{"compound": "As2 U1", "space_group": "P4/nmm", "method": "DFT (r2SCAN)", "bulk elastic modulus [GPa]": 86, "observed": "bulk modulus = 101 GPa"}
{"compound": "O2 Pb1", "space_group": "Pnma", "method": "DFT (PBE)", "net magnetic moment μ [μB/atom]": 0.00}
{"compound": "K1 Li1 O5 Si2", "space_group": "Cc", "method": "DFT (PBEsol)", "atomic volume [Å3/atom]": 13.4, "observed": "K1 Li1 O5 Si2 (P21): volume = 12.99 Å³/atom (150 K, diffraction)"}
{"compound": "Ca5Mn2O7", "space_group": "P-1", "system": "transition: Néel", "method": "r2SCAN+U fit to orders, Monte Carlo", "Néel temperature from energy mapping [K]": 12}
{"compound": "Fe1 Nb1 O6 Pb2", "space_group": "Amm2", "method": "r2SCAN+U", "maximum on-site magnetic moment [μ_B]": 3.90, "volume magnetization μ0M [T]": 0.00, "energy by which FM order is favored over the best competing order [meV per magnetic atom]": -166, "observed": "PbFe0.5Nb0.5O3 (alloy, rhombohedral perovskite, R3): ordered moment = 2.55 μB (polycrystal, for Fe, 4.2 K, neutron diffraction)"}
{"compound": "Ba2Pt2Ge", "space_group": "Fdd2", "method": "DFT (PBE)", "mass density [g cm⁻³]": 9.22, "atomisation energy per atom [eV atom⁻¹]": 4.49, "electronic density of states at the Fermi level N(EF) [per eV per atom]": 0.30}
{"compound": "Co1 Zr3", "space_group": "Cmcm", "method": "DFT (r2SCAN)", "atomic volume [Å3/atom]": 19.9, "observed": "volume = 19.83 Å³/atom (diffraction)"}
{"compound": "Fe1 O3 S1", "space_group": "Pnma", "method": "r2SCAN+U", "atomic volume [Å3/atom]": 11.3, "observed": "Fe1 O3 S1 (R-3): volume = 12.26 Å³/atom (diffraction)"}
{"compound": "Fe1 H5 Na1 Th1", "space_group": "Imm2", "method": "DFT (r2SCAN)", "atomic volume [Å3/atom]": 10.3}
{"compound": "Na3 Pa1 Se4", "space_group": "P2/c", "method": "r2SCAN+rVV10", "atomic volume [Å3/atom]": 25.6}
{"compound": "Ba2 Fe1 Nb1 O6", "space_group": "Fm-3m", "method": "DFT (r2SCAN)", "net magnetic moment μ [μB/atom]": 0.00}
{"compound": "Ag1 Cl6 Fe1", "space_group": "P2/m", "method": "r2SCAN+rVV10", "E_f [eV atom⁻¹]": -0.76}
{"compound": "Co1 F6 Pb1", "space_group": "R-3", "method": "DFT (PBEsol)", "maximum on-site magnetic moment [μ_B]": 0.67, "volume magnetization μ0M [T]": 0.10, "absolute DOS spin polarization at EF [%]": 100, "energy by which FM order is favored over the best competing order [meV per magnetic atom]": 16}
{"compound": "Na2CdO2", "space_group": "Iba2", "method": "DD-r2SCANH with spin-orbit coupling", "calculated band gap [eV]": 3.42}
{"compound": "NaCl-type NaBr", "method": "hybrid DFT (HSE06)", "calculated band gap [eV]": 5.41, "observed": "band gap = 7.1 eV"}
{"compound": "La2 Pt3 Zn14", "space_group": "R-3m", "method": "DFT (r2SCAN)", "E_f [eV atom⁻¹]": -0.48}
{"compound": "half-Heusler LuNiBi", "space_group": "F-43m", "method": "hybrid DFT (HSE06)", "calculated Eg^dir [eV]": 0.74}
{"compound": "NaCo2S2", "space_group": "I4/mmm", "method": "DFT (r2SCAN)", "calculated band gap [eV]": 0.00}
{"compound": "Ge2 Pt4 Rb1", "space_group": "R-3m", "method": "DFT (r2SCAN)", "mass density [g cm⁻³]": 11.45, "atomisation energy per atom [eV atom⁻¹]": 4.90, "electronic density of states at the Fermi level N(EF) [per eV per atom]": 0.35}
{"compound": "Ba2 Bi1 Ca1 O6", "space_group": "R-3", "method": "DFT (PBE)", "mass density [g cm⁻³]": 6.18, "formation energy with respect to competing phases [meV per atom]": 42, "atomisation energy per atom [eV atom⁻¹]": 4.73, "electronic density of states at the Fermi level N(EF) [per eV per atom]": 0.64}
{"compound": "Cr5 K1 Se2 Te6", "space_group": "C2/m", "method": "DFT (r2SCAN)", "maximum on-site magnetic moment [μ_B]": 3.09, "volume magnetization μ0M [T]": 0.48, "energy by which FM order is favored over the best competing order [meV per magnetic atom]": 9}
{"compound": "Hg2O", "space_group": "C2/c", "method": "hybrid DFT (HSE06)", "calculated band gap [eV]": 0.56}
{"compound": "Co3F8", "space_group": "Cmmm", "method": "r2SCAN+U", "mass density [g cm⁻³]": 4.10, "formation energy with respect to competing phases [meV per atom]": 25}
{"compound": "Cl1 O1 V1", "space_group": "Pmmn", "method": "DFT (r2SCAN)", "mass density [g cm⁻³]": 3.34, "formation energy with respect to competing phases [meV per atom]": -12, "atomisation energy per atom [eV atom⁻¹]": 5.16, "observed": "density = 3340 kg/m³ (298 K)"}